DFT results

Calculations on monoclinic sodium iron double molybdate (C2/c) (T = 300 K) with r2SCAN+U yield a κ_lat of 1.5 W/(m K), a κL (isotopically pure) of 1.5 W/(m K), a lattice thermal conductivity including grain-boundary scattering (100 nm grains) of 1.4 W/(m K), a thermal diffusivity due to phonons of 0.70 mm²/s and a Cv-weighted anharmonic phonon linewidth as % of frequency of 4.3.

Calculations on CaCoSi4O10 (Ccce) (at 300 K) with r2SCAN+U yield a κ_lat of 1.8 W/(m K), a κL (isotopically pure) of 1.8 W/(m K), a lattice thermal conductivity including grain-boundary scattering (100 nm grains) of 1.8 W/(m K), a thermal diffusivity due to phonons of 0.88 mm²/s and a Cv-weighted anharmonic phonon linewidth as % of frequency of 3.8.

Calculations on alpha-Mg4B2S6O25 (T = 600 K) with r²SCAN yield a κ_lat (c axis) of 2.2 W/(m K).

With r2SCAN+rVV10, we obtain for monoclinic BiMnIn2S6 (P21/m) (T = 300 K) a κ_lat of 1.3 W/(m K), a κL (isotopically pure) of 1.3 W/(m K), a lattice thermal conductivity including grain-boundary scattering (100 nm grains) of 1.1 W/(m K), a thermal diffusivity due to phonons of 0.85 mm²/s, a CV per unit volume of 1.57 MJ/(m³ K) and a Cv-weighted anharmonic phonon linewidth as % of frequency of 3.5.

With r²SCAN, we obtain for rhombohedral ScNb3(PO4)6 (R3) (T = 300 K) a κ_lat of 1.9 W/(m K), a κL (isotopically pure) of 1.9 W/(m K), a lattice thermal conductivity including grain-boundary scattering (100 nm grains) of 1.7 W/(m K), a thermal diffusivity due to phonons of 1.0 mm²/s and a Cv-weighted anharmonic phonon linewidth as % of frequency of 2.5.

With r2SCAN+U, we obtain for FeVMoO7 (P-1) (at 300 K) a κph ∥ a of 2.5 W/(m K), a κL along b of 1.4 W/(m K) and a κ_lat (c axis) of 1.9 W/(m K).

Calculations on monoclinic MgSeO3·2H2O (P21/c) (T = 300 K) with r²SCAN yield a κ_lat of 2.9 W/(m K), a κL (isotopically pure) of 2.9 W/(m K) and a Cv-weighted anharmonic phonon linewidth as % of frequency of 3.2.

Calculations on skutterudite iridium triantimonide (T = 300 K) with r²SCAN yield a κ_lat of 17 W/(m K), a κL (isotopically pure) of 17 W/(m K), a lattice thermal conductivity including grain-boundary scattering (100 nm grains) of 6.1 W/(m K), a thermal diffusivity due to phonons of 11 mm²/s, a CV per unit volume of 1.56 MJ/(m³ K) and a Cv-weighted anharmonic phonon linewidth as % of frequency of 0.21. When it is measured, the thermal conductivity is 16 W/(m K) (skutterudite, 298 K, lattice part).

Calculations on monoclinic HgPdP2O7 (C2/c) (T = 300 K) with r²SCAN yield a κph ∥ a of 1.8 W/(m K), a κL along b of 1.4 W/(m K) and a κ_lat (c axis) of 2.0 W/(m K).

Calculations on hexagonal Ca3Rh(CN)3 (P63/m) (T = 300 K) with r²SCAN yield a κ_lat of 2.3 W/(m K), a κL (isotopically pure) of 2.3 W/(m K), a lattice thermal conductivity including grain-boundary scattering (100 nm grains) of 1.8 W/(m K), a thermal diffusivity due to phonons of 1.2 mm²/s and a Cv-weighted anharmonic phonon linewidth as % of frequency of 2.9.

Calculations on orthorhombic calcium hydrogen difluoride (Fddd) (T = 300 K) with r²SCAN yield a κph ∥ a of 3.8 W/(m K), a κL along b of 3.6 W/(m K) and a κ_lat (c axis) of 2.1 W/(m K).

Calculations on GaAsO4 (C2221) (at 300 K) with r²SCAN yield a κph ∥ a of 5.1 W/(m K), a κL along b of 5.5 W/(m K) and a κ_lat (c axis) of 9.3 W/(m K).

With r²SCAN, we obtain for rhombohedral sodium acid fluoride (R-3m) (T = 300 K) a κph ∥ a of 7.3 W/(m K), a κL along b of 7.3 W/(m K) and a κ_lat (c axis) of 5.5 W/(m K).

With r²SCAN, we obtain for orthorhombic Ga2Al2As2O9 (Pbam) (T = 600 K) a κ_lat of 3.6 W/(m K), a κL (isotopically pure) of 3.6 W/(m K), a thermal diffusivity due to phonons of 1.1 mm²/s and a Cv-weighted anharmonic phonon linewidth as % of frequency of 4.6.

With r²SCAN, we obtain for orthorhombic uranyl dichloride (Pnma) (T = 300 K) a κph ∥ a of 1.2 W/(m K), a κL along b of 3.0 W/(m K) and a κ_lat (c axis) of 1.3 W/(m K).

Calculations on hexagonal indium mononitride (T = 300 K) with r²SCAN yield a κph ∥ a of 110 W/(m K), a κL along b of 110 W/(m K) and a κ_lat (c axis) of 130 W/(m K). In experiments on it, the thermal conductivity is 120 W/(m K) (295 K) and the thermal conductivity is 1 W/(cm K) (wurtzite, 300 K).